Simulation summary

Ba2LuAsO6 [Fm-3m] by BLYP -> mean atomic volume 14 Å3/atom
PbSiGe₂ [C2/m], uniaxial [010] strain of +1% by DFT (PBEsol) -> mean atomic volume 26 Å3/atom
α-CF4 [C2/c], at 4 GPa by HSE06+D3 (remark: doubtful: the pseudopotential, basis or grid may have caused an error) -> mean atomic volume 10 Å3/atom; vs observed: CF4 (C2/c) at ambient pressure: volume = 13.28 Å³/atom (diffraction)
FrInSe2 [R-3m] by DFT (r2SCAN) -> mean atomic volume 32 Å3/atom
TaNiSi [F-43m], at 15 GPa by AM05 -> mean atomic volume 14 Å3/atom
SrCdSn₂P₄ (strontium cadmium tin phosphide) [I4̄] by PET-OMat-S (machine-learned potential) -> mean atomic volume 29 Å3/atom
PbGa2Te4 [Cccm] by r2SCAN+SOC -> mean atomic volume 33 Å3/atom
Cd₂YBiO₆ (cadmium yttrium bismuth oxide) [R3] by DFT (r2SCAN) -> mean atomic volume 14 Å3/atom
Ca2CdBi2 [Cmc21] by DFT (PBEsol) -> mean atomic volume 30 Å3/atom
K₂Na₂TiTe₄ (potassium sodium titanium telluride) [C222], (100) in-plane biaxial strain of -2% by HISS -> mean atomic volume 41 Å3/atom
SnCd₂GeP₄ [I4̄] by DFT (PBEsol) -> mean atomic volume 24 Å3/atom
Zr₃SeS₅ [R3] by optPBE-vdW -> mean atomic volume 24 Å3/atom